Simulation summary

| formula | symmetry | system | theory | remark | result | expt. |
|---|---|---|---|---|---|---|
| W$_{2}$AlN | No. 194 | -2% (11-20) biaxial strain | GGA-PBE | - | electronic DOS in a window of about ±0.2 eV centered on the Fermi energy 0.511 states/eV per atom; E(ε) − E(0) 11.77 meV/atom; average in-plane normal stress (+ tensile, − compressive) -7.097 GPa | - |
| InAlN2 | P3m1 | +1% uniaxial strain along [0001] | PBE0 | - | calculated E$_{g}$ 2.7 eV | Al0.5In0.5N (alloy, wurtzite, P63mc): optical gap = 2.56 eV (film, sputtered on sapphire, degenerate n-type 10^20-10^21 cm-3, Burstein-Moss shifted) |
| MgCd$_{2}$ZnO$_{4}$ | No. 6 | +1.6% (100) biaxial strain | GGA-PBEsol | - | volume per atom 14 A^3/atom | - |
| Hf$_{2}$CuZnSi$_{4}$ | No. 115 | - | rSCAN | doubtful: it includes the strain energy of another functional's geometry | ΔH$_{f}$ -0.5 eV atom⁻¹ | - |
| ScHO$_{2}$ | No. 36 | - | rev-vdW-DF2 | - | lowest optical-branch frequency at the BZ center (negative for an imaginary mode) 171.3 cm⁻¹ | - |
| Mn2BiSb3O8 | Ama2 | - | PBE+U | - | magnetic moment per atom 0.0 Bohr magnetons per atom | - |
| HfTa$_{2}$WC$_{4}$ | No. 160 | -1% (0001) biaxial strain | GGA-PBEsol | - | calculated E$_{g}$ 0.0 eV | - |
| NbMoN$_{2}$ | No. 194 | - | MACE-MPA-0 (machine-learned potential) | - | lowest optical-branch frequency at the BZ center (negative for an imaginary mode) 108.9 cm⁻¹ | - |
| Ag$_{2}$CuIn | No. 156 | - | RPBE | - | volume per atom 19 A^3/atom | - |
| Hf$_{2}$NbTiO$_{8}$ | No. 121 | - | MACE-MPA-0+D3(BJ) (machine-learned potential) | - | lowest optical-branch frequency at the BZ center (negative for an imaginary mode) 89.81 cm⁻¹ | - |
| Ge$_{7}$C | No. 156 | - | GGA-PBEsol | - | calculated E$_{g}$ 0.0 eV | - |
| NbP | No. 109 | +1.5% (100) biaxial strain, out-of-plane dimension fixed | PET-MAD-S 1.6 (machine-learned potential) | - | lowest optical-branch frequency at the BZ center (negative for an imaginary mode) 169.5 cm⁻¹ | - |
| WTiC$_{2}$ | No. 166 | - | GGA-PBE | - | ΔH$_{f}$ -0.5 eV atom⁻¹ | - |
| high quartz (SiO$_{2}$) | - | P = 10 GPa | TPSS | - | volume per atom 13 A^3/atom | SiO2 (P6222) at ambient pressure: volume = 13.23 Å³/atom (diffraction) |
| GaAlN$_{2}$ | No. 156 | +2% (0001) biaxial strain | GGA-PBEsol | - | lattice parameter a 3.209 Å; c 15.12 Å; crystal density 4.607 g/cm3; nearest-neighbor distance averaged over all atoms 1.925 Å; distance from nitrogen to the closest atom in its first coordination shell 1.901 Å; maximum first-shell N–neighbour separation r$_{max}$ 1.968 Å | - |
| WMoS$_{2}$Se$_{2}$ | No. 156 | -0.75% (0001) biaxial strain | optB86b-vdW | - | hole conductivity effective mass (directional harmonic mean) 0.857 mₑ | - |